Al₆CuIr in P6̄m2 by revTPSS => average volume per atom 15.2 Å³/atom
LiNbOH3 in P-1 by SevenNet-l3i5 (machine-learned potential) (remark: without LO-TO splitting) => highest phonon wavenumber at q = 0 (without LO–TO splitting) 1892 1/cm
Zr4SSe6Te in P3m1, -1% biaxial strain in the (0001) plane by GFN1-xTB (tight binding) (remark: doubtful: it relaxed to a cell whose proportions differ from the given one's by over 8%) => average volume per atom 24.1 Å³/atom
zirconium orthosilicate (ZrSiO₄) in P2 by MACE-MPA-0 (machine-learned potential) => average volume per atom 19.4 Å³/atom [measured: ZrSiO4 (I41/amd): volume = 10.91 Å³/atom (diffraction)]
Na3Cr2CoO6 in C2/m by PBE+U => ΔE_f -2.03 eV atom⁻¹
SiSn₂ in P3m1 by PET-OMat-S (machine-learned potential) => average volume per atom 30.8 Å³/atom
AsBaNiO₆Sr in F4̄3m, +2% uniaxial strain along [001] by GGA-PBEsol (remark: doubtful) => DOS within ~0.2 eV of E_F 0.411 states/eV per atom
BiO₄Se₂Y₃ in Amm2, +1% biaxial strain in the (010) plane by r2SCAN+rVV10 => average volume per atom 17.9 Å³/atom
MgCoO2 in R-3m, at 2 GPa by vdW-DF2 => DOS at the Fermi level 0.710 states/eV per atom, ⟨v_F⟩ 1.218 10⁵ m/s, DOS spin polarization near E_F -100 %, maximum site-projected spin moment 2.566 μB
AlN, sheet, +0.8% uniaxial strain along a shortest lattice vector by PET-OMAD-S (machine-learned potential) => E_strained − E_unstrained 0.813 meV atom⁻¹, in-plane uniaxial stress (+ tensile, − compressive) 0.803 N/m
HfZr2S6 in P-3m1, +0.75% shear strain between [1-100] and [11-20] by HSE06@PBE => computed E_g^dir 2.648 eV
NbCoSn in F-43m, -1.5% biaxial strain in the (001) plane by GW (G0W0@PBE) => computed band gap 0.91 eV